DFT results

## AgSb5S8 (P-1)
r2SCAN+rVV10 results
remark: without LO-TO splitting
highest phonon wavenumber at q = 0 (without LO–TO splitting): 331 cm^-1

## HfCu2P2 (P-3m1)
DFT (r2SCAN) results
flat-surface solar absorptance: 53 %
−Re(ε)/Im(ε) at a wavelength of 633 nm: 0.00
reflectance R at λ = 633 nm: 42 %
light transmittance τv for a 10-nm-thick layer: 29 %

## orthorhombic Li3GaAs2 (lithium gallium arsenide) (Cmce), temperature: 300, grain: 50
DFT (r2SCAN) results
κL,c(300 K) from DFT (r2SCAN) + phonon BTE: 5.36 W/(m K)
κL/κL,bulk for a grain size of 50 nm (r2SCAN, 300 K): 53 %

## rhombohedral Ba-Pd-Pt compound Ba6PdPt (R-3)
r2SCAN, for the best-conducting or the mean polarisation results
lowest plasmon energy (best-conducting or mean polarization): 6.34 eV

## D023 Pd3In, pair: In Pd
a learned potential results
energy change ΔE for the most favourable interchange of two atoms with a machine-learned force field: 0.95 eV
ML-potential energy of the most stable other small-cell ordering relative to this one: 5 meV per atom

## orthorhombic stannous selenide (SnSe) (Ama2)
DFT (r2SCAN) results
net magnetization: 0.00 μB/atom

## tetragonal Zr-Pd-Zn compound Zr4PdZn (I422)
DFT (r2SCAN) results
mass density: 7.41 g/cm3
energy relative to competing phases: 25 meV per atom
cohesive energy: 5.06 eV per atom
Fermi-level density of states: 0.98 per eV per atom

## tetragonal KNb2O5 (potassium niobium oxide) (I41/amd), wavelength: 633, thickness: 10
DFT-PBEsol results
difference in %R between polarizations (λ = 633 nm): 56 points
spectrally averaged (400–700 nm) volume-normalised absorption of a small nanosphere in water: 8.0 μm² per μm³
spectrally averaged (700–1350 nm) volume-normalised absorption of a small nanosphere in water: 24.2 μm² per μm³
imaginary part of the interband dielectric function averaged over 800–2500 nm: 9.6

## monoclinic ZrTe2I2 (C2/m)
r2SCAN+rVV10 results
formation energy per atom: -0.85 eV per atom

## tetragonal Ti-Zn-Al compound TiZnAl2 (I-4m2)
DFT (r2SCAN) results
mean atomic volume: 15.4 Å³/atom

## orthorhombic caesium selenocyanate (CsSeCN) (Pnma)
hybrid DFT (HSE06) results
computed direct band gap: 4.93 eV

## trigonal SrAl2SiP (P3m1)
DFT (r2SCAN) results
formation energy per atom: -0.54 eV per atom

## BaPtAu2 (Cmcm)
DFT-PBE results
formation energy per atom: -0.41 eV per atom

## orthorhombic Ta-Pt compound TaPt2 (Cmcm)
DFT (r2SCAN) results
mean atomic volume: 16.1 Å³/atom
experiment: volume = 15.90 Å³/atom (diffraction)

## tetragonal Pt2CuGe3 (platinum copper germanide) (P-4m2)
DFT (r2SCAN) results
net magnetization: 0.00 μB/atom

## SrC2O2N2 (R3c)
DFT (r2SCAN) results
mean atomic volume: 12.2 Å³/atom
experiment: volume = 12.28 Å³/atom (diffraction)

## TaNbSn (Cmcm)
DFT (r2SCAN) results
mass density: 11.48 g/cm3
energy relative to competing phases: 33 meV per atom
cohesive energy: 5.95 eV per atom
Fermi-level density of states: 0.52 per eV per atom

## CuMg2TaO5 (Cm)
DFT (r2SCAN) results
mass density: 6.09 g/cm3
cohesive energy: 5.88 eV per atom

## huntite-type holmium aluminium borate
DFT (r2SCAN) results
dh: 0.0 pC/N
maximum shear piezoelectric coefficient: 12.3 pC/N
maximum thickness-shear mode (TSM) coupling k²: 10.6 %

## tetragonal Li2PdPtH2 (lithium palladium platinum hydride) (P4/mmm)
DFT (r2SCAN) results
mass density: 8.92 g/cm3
energy relative to competing phases: 17 meV per atom
cohesive energy: 3.39 eV per atom
Fermi-level density of states: 0.19 per eV per atom

## NaZnP (P4/nmm)
r2SCAN, of the electrons alone results
index of refraction: 2.804
optical birefringence: 0.456

## tetragonal RbZn4As3 (rubidium zinc arsenide) (P4/mmm)
hybrid DFT (HSE06) results
computed direct band gap: 0.72 eV
experiment: band gap = 0.58 eV (polycrystal, Arrhenius fit of intrinsic resistivity above 595 K)

## cubic SrLaCu2O6 (strontium lanthanum copper oxide) (Fm-3m)
r2SCAN, from the Fermi surface results
direction-averaged plasma frequency: 4.60 eV

## triclinic LiBe3GaS5 (lithium beryllium gallium sulfide) (P1)
DFT (r2SCAN) results
mean atomic volume: 16.3 Å³/atom

## PaSi3 (Pm-3m)
DFT (r2SCAN) results
mass density: 7.58 g/cm3
energy relative to competing phases: 50 meV per atom
cohesive energy: 5.44 eV per atom
Fermi-level density of states: 0.59 per eV per atom

## cubic Ba2Sr2Ti3GeO12 (Pn-3m)
r2SCAN, for one domain at 0 K results
absolute value of the piezoelectric charge constant d33 along the c axis: 18.6 pC/N

## orthorhombic AgPbMgF5 (silver lead magnesium fluoride) (Pbcn)
DFT (r2SCAN) results
computed direct band gap: 2.40 eV

## rhombohedral Ag2YBiS4 (silver yttrium bismuth sulfide) (R-3m)
r2SCAN, harmonic results
minimum optical phonon frequency at q = 0 (r2SCAN, imaginary given as negative): -6 cm^-1
highest optical phonon frequency at the Gamma point calculated with r2SCAN without LO/TO splitting: 282 cm^-1
lowest phonon frequency at cell-doubling wave vectors from r2SCAN (negative values denote imaginary modes): 2 cm^-1
highest frequency in the r²SCAN phonon dispersion: 303 cm^-1

## monoclinic potassium iron disulfide (KFeS2) (C2/c)
r2SCANh results
energy gap at the r²SCANh level: 2.23 eV
Eg,dir − Eg (r2SCANh): 0.17 eV
experiment: band gap = 0.35 eV

## cubic CaSnF6 (calcium tin fluoride) (Fm-3m)
r2SCAN+rVV10 results
mean atomic volume: 18.5 Å³/atom

## UZr2C3 (Immm)
phonons alone in PBEsol, at 300 K results
electron mean free path at 300 K: 9.4 nm

## TlSbS2 (R3)
r2SCAN+rVV10 results
mean atomic volume: 26.3 Å³/atom
experiment: TlSbS2 (P-1): volume = 26.66 Å³/atom (diffraction)